First-principles data

Task: estimate the PBE+D3(BJ) result for TlInS3 [#160] (+1% biaxial strain in the (0001) plane).
Answer: volume per atom 23 A^3/atom

Q: What does HSE06@PBE give for 1T-tin(IV) selenide [#164]?
A: The calculated lowest direct band-gap energy E_dir is 1.460 eV.
As measured, SnSe2 (P-3m1) has a smallest direct gap of 1.62 eV (CdI2 type (C6), direct transition, optical absorption).

Task: estimate the revPBE result for Ta2Nb2C3Si [R3m].
Answer: calculated E_g 0.0 eV

Task: estimate the PBEsol result for hafnium diselenide [#122] (remark: doubtful).
Answer: CBM effective mass 1.10 m_e

Q: What does r2SCAN give for Ge2CO6 [#5]?
A: The CBM effective mass is 0.52 m_e.

Task: estimate the HSE06 result for Zn2SSe [P-4m2].
Answer: calculated lowest direct band-gap energy E_dir 2.627 eV

Q: What does LDA give for Si [Ia-3]?
A: The volume per atom is 18 A^3/atom.
In experiments on it, the volume is 18.26 Å³/atom (diffraction).

Task: estimate the SevenNet-0 (machine-learned potential) result for HfZrMoN3 [#156].
Answer: volume per atom 11 A^3/atom

Q: What does PW91 give for MgZn3O4 [#38] (-3% uniaxial strain along [010], other dimensions held)?
A: The calculated E_g is 1.4 eV.
When MgZn3O4 (alloy, P63mc) is measured, the band gap is 3.83 eV (film, optical absorption).

Task: estimate the HSE06 result for GeTiO4 [#65].
Answer: calculated lowest direct band-gap energy E_dir 2.891 eV

Q: What does PBEsol give for Ga2AlBP4 [Pm] (-4.5% biaxial strain in the (001) plane)?
A: The E(ε) − E(0) is 52.27 meV/atom and the mean biaxial stress (tension positive) is -10.78 GPa.

Task: estimate the r2SCAN result for FeCo3Ni3Ge [P4mm].
Answer: mean density of states in a window of roughly ±0.2 eV centred on E_F 0.654 states/eV per atom, electron spin polarization in an energy window around E_F -58.35 % and maximum local spin moment 2.977 μB